Simulation summary

| formula | space group | case | experiment | functional | remark | bulk modulus [GPa] |
|---|---|---|---|---|---|---|
| wurtzite HgTe | P63mc, no. 186 | - | HgTe (F-43m): bulk modulus 47.59 GPa | DFT (PBEsol) | - | 42 |
| bcc Fe | - | - | bulk modulus 169.8 GPa (293 K, soft) | DFT (PBE) | doubtful | 193 |
| 3R graphite (C) | - | R-3m (form 1) before relaxation | C (diamond, Fd-3m): bulk modulus 443 GPa | rev-vdW-DF2 | - | 159 |
| In2Ga2AlP5 | C222 | - | - | PET-OMat-S+D3(BJ) (machine-learned potential) | - | 75 |
| Ga4PN3 | P-43m, no. 215 | - | - | SevenNet-0 (machine-learned potential) | - | 89 |
| PbSi2N4 | Cc, no. 9 | - | - | PET-OMAD-S (machine-learned potential) | - | 191 |
| CoAg2Al | P3m1, no. 156 | - | - | EAM (force field) | - | 114 |
| cubic VN | - | - | VN (B1, Fm-3m): bulk modulus 268 GPa (film on MgO substrate) | DFT (PBE) | - | 318 |
| WMoN2 | Pmm2, no. 25 | - | - | DFT (PBEsol) | - | 388 |
| Au3TaS2Te2 | Cmm2, no. 35 | - | - | DFT-LDA | - | 42 |
| BaNa2S2 | P-3m1, no. 164 | - | - | MACE-MPA-0 (machine-learned potential) | - | 36 |
| dhcp Al | P63/mmc, no. 194 | - | Al (Fm-3m): bulk modulus 75.5 GPa (293 K) | r2SCAN meta-GGA | - | 92 |
| rutile-type RuO2 | - | - | bulk modulus 270 GPa (rutile, isothermal) | DFT (PBE) | - | 256 |
| MgPb3 | Pm-3m, no. 221 | - | - | PET-OMat-S (machine-learned potential) | - | 40 |
| Mg2Lu | P63/mmc | - | - | WC | - | 39 |
| AuBe | P213, no. 198 | - | - | DFT-LDA | - | 185 |
| W3MoSi8 | C2/m, no. 12 | - | - | MACE-MPA-0 (machine-learned potential) | - | 295 |
| YGaN2 | R-3m, no. 166 | - | - | DFT (PBEsol) | - | 187 |
| Cu | Fm-3m | - | bulk modulus 140 GPa (cold-drawn) | DFT (PBE) | - | 142 |
| Pb2SeTe | R-3m, no. 166 | cell parameters taken from Sn2SeTe | - | SevenNet-0 (machine-learned potential) | - | 56 |
| RuRhAl2 | Fm-3m, no. 225 | cell parameters taken from RuCoAl2 | - | DFT (PBEsol) | - | 288 |
| ScInN2 | R-3m, no. 166 | - | - | DFT (PBE) | - | 179 |
| Ru4GeC3 | R3m, no. 160 | - | - | SevenNet-l3i5 (machine-learned potential) | - | 144 |
| delta-HfN | - | - | bulk modulus 306 GPa (rock salt, from single-crystal elastic constants) | PET-OMat-S (machine-learned potential) | - | 255 |